Simulation summary

[rev-vdW-DF2] TiMo3S8 (space group P-6m2, no. 187), neutral molybdenum-site vacancy (VMo) (site 1 of 2), cell size N_atoms = 36: average nearest-neighbor outward relaxation at the defect site = 0.062 Å, maximum atomic displacement in the host lattice = 0.144 Å
[PBE] MnFeCo (100) (space group Fmm2, no. 42), d_slab = 4.1 Å: magnetic moment per atom = 2.24 Bohr magnetons per atom
[PBE] NiCoAl (110) (space group F-43m, no. 216), d_slab = 3.9 Å: near-Fermi-level density of states (DOS, window half-width ≈ 0.2 eV) = 1.284 states/eV per atom, spin polarization P close to the Fermi level = -60.37 %, maximum local spin moment = 1.337 μB
[revTPSS] InGaAlSb3 (11-20) (space group P3m1, no. 156), d_slab = 8.9 Å: conduction band minimum below the vacuum level = 3.99 eV
[r2SCAN] Ti3MoN2 (space group Imm2), (100) surface, 4.1 Å film: work function φ = 3.45 eV
[HSE06+D3(BJ)] Sb2Te3 (space group R-3m, no. 166), nanosheet, 3 monolayers: ionization potential (IP) = 4.76 eV
[PBEsol] ScZnInO4 (space group R3m, no. 160), neutral scandium-site vacancy (VSc), cell size N_atoms = 28: M_tot per cell = 3.001 μB, maximum local spin moment = 0.431 μB
[SevenNet-0+D3(BJ) (machine-learned potential)] Mg5ZnO6 (space group C2/m, no. 12), neutral magnesium-site vacancy (VMg) (site 2 of 3), 36-atom cell, chemical potentials of the pure elements: E_f = 7.65 eV
[PET-MAD-S 1.6 (machine-learned potential)] Al5Ga3As4Sb4 (space group Pm, no. 6): formation enthalpy = -0.35 eV/atom
[HSE06@PBE] WO3 (space group P4/nmm, no. 129), -1% biaxial strain in the (001) plane: calculated largest energy gap near the Fermi level = 2.213 eV, calculated HOMO-LUMO gap = 2.213 eV; vs measured: unstrained WO3 (γ, monoclinic I): band gap 2.6 eV (298 K)
[r2SCAN] hexagonal WSi2 (space group P6222), V substituting for W, 1 in 9: calculated HOMO-LUMO gap = 0.000 eV
[r2SCAN] HfVO4 (001) (space group P21, no. 4), d_slab = 14.9 Å (remark: doubtful: it includes the strain energy of another functional's geometry): surface energy = 2.66 J m-2
[PBE] Mg2CdZnS4 (11-20) (space group P3m1, no. 156), d_slab = 4.0 Å: mean nearest-neighbour distance = 2.352 Å, slab thickness between the outermost nuclei = 2.637 Å, closest atom–atom distance = 2.271 Å
[PBE] TiNbCo4 (space group F-43m, no. 216), neutral titanium-site vacancy (VTi), cell size N_atoms = 24: average nearest-neighbor outward relaxation at the defect site = -0.042 Å, maximum atomic displacement in the host lattice = 0.257 Å
[PBEsol] AgHF2 (11-20) (space group R-3m, no. 166), d_slab = 5.6 Å: ionization potential (IP) = 5.93 eV
[LDA] α-ThSi2-type LaSi2 (space group I41/amd), (100) surface, 10.7 Å film: calculated E_gap = 0.00 eV; vs measured: bulk LaSi2 (I41/amd): band gap 0 eV (a metal, no gap)
[PBE] GaAl5N6 (space group R3), Ge substituting for Ga, 1 in 4: M_tot per cell = 0.924 μB, maximum local spin moment = 0.193 μB
[PBE] Si3C2Sn (space group P3m1, no. 156) (remark: without LO-TO splitting): highest Γ-point phonon frequency = 839 cm^-1
[PBEsol] Pb3SSe2 (010) (space group Immm, no. 71), d_slab = 12.1 Å: surface energy = 0.22 J m-2
[PBEsol] RuNiSi4 (space group P4/mmm, no. 123): elastic stiffness coefficient c33 = 224.5 GPa, elastic stiffness coefficient c44 = 67.53 GPa
[PBEsol] PdZnAl, (110) film, about 8 Å thick, with Ga for the outermost Zn: near-Fermi-level density of states (DOS, window half-width ≈ 0.2 eV) = 0.441 states/eV per atom
[PBE] Al4SbAs3 (space group P-43m, no. 215): formation enthalpy = -0.38 eV/atom
[r²SCAN+D3(BJ)] ZrNCl (space group R-3m, no. 166), nanosheet, 1L nanosheet: electron effective mass = 0.54 m_e
[PBEsol] CoAg (11-20) (space group P-6m2, no. 187), d_slab = 4.0 Å: near-Fermi-level density of states (DOS, window half-width ≈ 0.2 eV) = 1.006 states/eV per atom, spin polarization P close to the Fermi level = -63.86 %, maximum local spin moment = 1.908 μB